According to DFT-r2SCAN, Sc5AsSe5 (space group C2/m) has a contrast of the reflectance between polarisations at 633 nm of 2 points and a redness a* less yellowness b* of 8.6.

At the r2SCAN+rVV10 level, Y4TeS2 (space group R-3m) shows a width of the hyperbolic range of photon energy of 0.17 eV, a chroma C* of 12, a lightness L* of 74, a redness a* of -3, a yellowness b* of 11 and a least plasma energy over polarisations of 1.44 eV.

At the r2SCAN+rVV10 level, MnP-type PtGe (space group Pnma) shows a shear modulus of 66 GPa and a Young's modulus of 175 GPa.

At the r2SCAN+U level, the (0001) surface of MgNi4O8 (space group R-3m) shows an ionization energy of 3.96 eV.

At the Meep, on r2SCAN+U with the gap of HSE06 level, potassium gadolinium tungstate (space group C2/c) shows a wire-grid extinction ratio at 248 nm of 0.5 dB and a wire-grid transmittance at 248 nm of 99 %.

At the DFT-HSE06 level, Ca6HfS8 (space group Fm-3m) shows a theoretical band gap of 3.29 eV.

According to DFT-r2SCAN, Mg2Te3O8 (space group C2/c) has a shear modulus of 35 GPa and a Young's modulus of 86 GPa.

According to DFT-r2SCAN, Nb5Si3B (space group P63/mcm) has a phonon-limited resistivity at 300 K along the best direction in r2SCAN, with any correction for spin-orbit coupling of 34.97 μΩ cm.

According to DFT-r2SCAN, the (100) surface of Mn8Rh (space group I4/mmm) has a work function of 3.51 eV.

According to DFT-r2SCAN, the (100) face of Ca2Hf3O8 (space group C2/m) has an ionization energy of 4.48 eV.

At the DFT-r2SCAN level, the (101) face of CaBr4 (space group C2/m) shows a surface energy of 0.12 J/m2.

At the DFT-r2SCAN level, monoclinic scandium oxide shows a volume of 11.1 Å³/atom. Experimentally, Sc2O3 (Ia-3) has a volume of 11.96 Å³/atom (diffraction).

At the r2SCAN+rVV10 level, antiperovskite Y3AlC shows a shear modulus of 71 GPa and a Young's modulus of 166 GPa.

According to r2SCAN+rVV10, GaAlN2 (space group P3m1) has a formation energy of -1.19 eV/atom.

At the DFT-HSE06 level, AsTeSe2 (space group P1) shows a theoretical least direct gap of 2.73 eV, a density of 3.40 g/cm³ and an energy above competing phases of 9 meV/atom.

At the DFT-HSE06 level, Na2ReBr6 (space group P21/c) shows a theoretical band gap of 2.69 eV.